1. ZnHg3Se2Te2 (Cmm2, No. 35): PET-MAD-S 1.6+D3(BJ) (machine-learned potential) (remark: without LO-TO splitting) maximum zone-center phonon frequency (no LO-TO splitting) 204 cm-1
2. α-PbO2-type tin(IV) oxide, (100) plane strained biaxially by -4.5%, remaining dimensions unchanged: r²SCAN m_e* 0.25 m0; vs expt.: unstrained SnO2 (P42/mnm): electron mass 0.3 m_e (density-of-states)
3. Zr4SiCdC2 (P-6m2, No. 187): r²SCAN R at 589 nm 53.52 %, real refractive index (589 nm) 2.742, 589 nm extinction coefficient 3.098, real refractive index (193 nm) 2.097, 193 nm extinction coefficient 2.248
4. PbHg2STe2 (Imm2, No. 44): r²SCAN (remark: doubtful) m_e* 0.24 m0
5. LaMg2Si2 (P-3m1, No. 164): LDA electronic density of states near the Fermi level (within about 0.2 eV) 0.602 states/eV per atom
6. HgPbZn2Te4 (C2/m): PET-OMat-S (machine-learned potential) formation energy from the elements -0.18 eV per atom
7. lithium metaplumbate (Li2PbO3) (Cmc21, No. 36), using the Li2GeO3 cell parameters: HSE06@PBE calculated electronic band gap 2.37 eV
8. C32H30O8S2 (P-1), at 1.5 GPa: HSE06+D3(BJ) (remark: doubtful: the cell isn't fully relaxed) m_e* 3.76 m0
9. Sr2W3O8 (C2/m, No. 12), biaxial ε_∥ = -3.6%, (010) plane: GGA-PBEsol calculated electronic band gap 0.00 eV
10. Ga2SiSe (Aem2, No. 39): GGA-PBEsol S-wave velocity of the polycrystalline material 2.718 km s⁻¹, θ_D^el 315.3 K
11. BaCo2Si (P63/mmc, No. 194): GGA-PBEsol electronic density of states near the Fermi level (within about 0.2 eV) 1.268 states/eV per atom, spin polarization near E_F -52.00 %, largest atomic spin magnetic moment 0.783 μ_B, magnetocrystalline anisotropy energy (MAE, easy axis positive) -0.040 meV/atom, MAE density (easy axis if positive) -0.333 MJ/m³, m_L (most magnetic element) 0.030 μ_B
12. anti-K2NiF4-type Ca4Bi2O, uniaxial strain ε = +0.5% along [100]: r²SCAN m_e* 0.24 m0
13. Tl2PbBr4 (C2/m, No. 12): DD-r2SCANH calculated electronic band gap 3.66 eV
14. Fe5Al4Ge (P4/mmm, No. 123): HSE (remark: doubtful: the cell isn't fully relaxed) average volume per atom 12.3 Å³ per atom
15. Fe3Ni5 (R-3m, No. 166), biaxial ε_∥ = -1.6%, (0001) plane: GGA-PBEsol magnetization M 1.29 μB per atom
16. LaOH (F-43m, No. 216): HSE calculated electronic band gap 4.81 eV
17. AuInGeSe4 (I-4, No. 82): GAM formation energy from the elements -0.25 eV per atom
18. CMn2 (C2/m, No. 12), UUDD spin arrangement: WC magnetization M 0.00 μB per atom
19. Zr4Pt4SnGeSi2 (Pm, No. 6), uniaxial strain ε = +2.4% along [001]: HSE (remark: doubtful) m_e* 0.92 m0
20. ScCo2Ga (Cmcm, No. 63): HSE (remark: doubtful: it includes the strain energy of another functional's geometry) formation energy from the elements -0.33 eV per atom
21. CaScMn2Ge2 (P-3m1, No. 164): AM05 calculated electronic band gap 0.00 eV
22. manganese disulphide (MnS2) (P-3m1, No. 164): vdW-DF-cx average volume per atom 16.6 Å³ per atom; vs expt.: MnS2 (Pa-3): volume 18.76 Å³/atom (diffraction)
23. AsFBr2 (Cm, No. 8): DD-RSH-CAM calculated electronic band gap 4.82 eV
24. C4H12F4O2S2Pb2 (P-1, No. 2), P = 4.5 GPa: rVV10 (remark: doubtful) m_e* 1.68 m0
25. KNbS3 (Amm2): GGA-PBEsol bulk modulus K 46 GPa
26. MnRh2WO8 (P2/m, No. 10): MACE-MPA-0 (machine-learned potential) bulk modulus K 170 GPa
27. Pb5CdSe6 (C2/m, No. 12): HSE average volume per atom 28.3 Å³ per atom
28. ordered Mo0.75W0.25Se2 (Cm, No. 8): r2SCAN+rVV10 (remark: doubtful: it includes the strain energy of another functional's geometry) ΔE vs. R3m order 0.095 meV/atom
29. gamma-TeO2 (P212121), +2% uniaxial strain along [001], other dimensions held: HSE06+BSE (remark: doubtful: a control may not isolate what it is meant to, or may not be quite as described) E_b^exc of the direct-exciton ground state 0.529 eV, first bright exciton energy E_X 4.056 eV, threshold energy for strong absorption (10 per micrometer) 3.878 eV
30. PbP2O6 (P-31m, No. 162), P = 7.5 GPa: GLLB-SC reciprocal of the direction-averaged inverse hole effective mass 0.620 m0
31. Nb3CrAl2B2 (P3m1, No. 156): MS0 formation energy from the elements -0.27 eV per atom
32. MgGeP2 (I-42d), +3% biaxial strain in the (001) plane: PET-OMat-S (machine-learned potential) energy relative to the unstrained structure 8.807 meV/atom, average in-plane stress (tensile positive) 1.769 GPa